Computed values

| compound | space group | case | theory | remark | result | observed |
|---|---|---|---|---|---|---|
| NbTaPdSe6 | Cm | - | rVV10 | - | volume 23.0 Å³ per atom | - |
| ordered Mg0.5Zn0.5O | P3m1 | - | DFT (PBEsol) | - | lowest optical phonon at the zone centre (negative if imaginary) 130.8 cm⁻¹; mean electronic relative permittivity 3.806; long-wavelength refractive index (mean over directions) 1.951 | - |
| PtSe2 | - | sheet, +1.2% biaxial strain in its plane | r2SCAN meta-GGA | - | electron affinity 4.45 eV | - |
| Al4Ni3 | R-3m | strained +2.25% in shear between [0001] and [1-100] | DFT (PBEsol) | - | mean distance to the nearest neighbour 2.414 Å; shortest distance from Ni to its first shell of neighbours 2.402 Å; longest distance from Ni to its first shell of neighbours 2.739 Å | - |
| TiSi | Cmmm | uniaxially strained by -1% along [010] | DFT (PBE) | - | lowest optical phonon at the zone centre (negative if imaginary) 132.3 cm⁻¹ | - |
| AlGa6InN8 | Cm | - | DFT (PBEsol) | - | calculated smallest direct gap 1.495 eV | - |
| NiCoO2 | R-3m | +1.5% biaxial strain in the (0001) plane | DFT (PBEsol) | - | mean Fermi velocity 2.340 10⁵ m/s; energy relative to the unstrained cell 3.809 meV/atom; mean in-plane stress, positive in tension 4.576 GPa | - |
| ordered MgS0.5Se0.5 | P3m1 | at p = 2 GPa | r2SCAN+D3(BJ) | - | calculated band gap 3.77 eV | - |
| FeAu2ScO4 | C2/m | +1% isotropic strain within the (001) plane | vdW-DF-cx | - | magnetic moment 0.00 μB per atom | - |
| WTaSe4 | - | freestanding sheet | PET-OMAD-S (machine-learned potential) | - | formation energy -0.71 eV per atom | - |
| Cd4SSe2Te | Cm | -3% uniaxial strain along [010] | PET-MAD-S 1.6 (machine-learned potential) | - | energy relative to the unstrained cell 3.649 meV/atom; uniaxial stress, positive in tension -1.324 GPa | - |
| Sn4CuPd3 | P-3m1 | - | DFT (PBEsol) | - | density of states within about 0.2 eV of the Fermi level 0.392 states/eV per atom | - |
| Sr2MgWO6 | I4/m | -1% uniaxial strain along [001] | DFT (PBE) | doubtful | electron effective mass 1.22 electron masses | - |
| In2NiCo | P4/mmm | - | r2SCAN meta-GGA | - | formation energy 0.02 eV per atom | - |
| WMo3S5Se3 | P3m1 | - | optB88-vdW | - | volume 19.6 Å³ per atom | - |
| AlGa2InO6 | Cm | - | MACE-MPA-0 (machine-learned potential) | - | bulk modulus 141 GPa | - |
| CuPt-ordered In0.5Ga0.5P | - | at p = 1.5 GPa | HSE06@PBE | - | calculated smallest direct gap 1.564 eV | In0.5Ga0.5P (CuPt-ordered, R3m) at ambient pressure: band gap = 1.85 eV (298 K, ordered alloy, smallest gap observed) |
| Ba3SiO | Pm-3m | - | DFT (PBE) | doubtful | shear modulus (Hill average) 24.94 GPa; Young's modulus (Hill average) 61.75 GPa; elastic constant C11 78.72 GPa; elastic constant C12 19.52 GPa; elastic constant C44 22.25 GPa; Poisson's ratio (Hill average) 0.238 | - |
| Nb2TiVSe8 | C2/m | - | AM05 | - | magnetic moment 0.16 μB per atom | - |
| Mo2Fe | P-3m1 | P-3m1 atomic arrangement with 42% mixed pairs | DFT (PBEsol) | - | density 9.818 g/cm³; mean distance to the nearest neighbour 2.592 Å; lattice constant a 4.275 Å; lattice constant c 5.295 Å | - |
| Zr4Co7Ge6 | Im-3m | +1% uniaxial strain along [001] | r2SCAN meta-GGA | - | density of states within about 0.4 eV of the Fermi level 0.439 states/eV per atom; energy relative to the unstrained cell 1.033 meV/atom; uniaxial stress, positive in tension 2.337 GPa | - |
| Ag2AlGaSe4 | I-4 | - | r2SCAN meta-GGA | - | electron effective mass 0.13 electron masses | - |
| Ge2VSbTe5 | P3m1 | - | LDA (VWN) | - | magnetic moment 0.23 μB per atom | - |
| GeSi2N4 | R3m | - | DFT-LDA | - | calculated smallest direct gap 2.566 eV | - |
| HfCl4 | P2/c | - | rev-vdW-DF2 | doubtful | hole mass (harmonic mean over directions) 1.671 m_e | - |
| L12 Cu3Fe | - | - | optB88-vdW | not the ground state | density of states within about 0.2 eV of the Fermi level 1.486 states/eV per atom; mean Fermi velocity 1.646 10⁵ m/s; spin polarisation near the Fermi level -85.56 %; largest spin moment on one atom 2.548 μB | - |
| GeSi5N8 | I-4 | - | PBE0@PBE | - | calculated smallest direct gap 5.951 eV | - |
| HgAc4MgGe2 | R-3m | - | r2SCAN meta-GGA | - | density 8.407 g/cm³; mean distance to the nearest neighbour 3.405 Å; lattice constant a 5.631 Å; lattice constant c 27.58 Å; mean distance from the Mg site to its 14 nearest neighbours 3.680 Å | - |
| GaCd3C | Pm-3m | - | r2SCAN meta-GGA | without LO-TO splitting | highest zone-center phonon 418 cm⁻¹ | - |
| B1 ScN | - | - | revPBE | - | volume 11.7 Å³ per atom | volume = 10.94 Å³/atom (diffraction) |
| NbWO4 | I-4m2 | - | DFT-LDA | - | lattice constant a 3.956 Å; lattice constant c 8.371 Å; density 8.640 g/cm³; mean distance to the nearest neighbour 1.978 Å | - |
| rutile SnO2 | - | - | DFT (PBE) | - | volume 12.6 Å³ per atom | volume = 11.92 Å³/atom (diffraction) |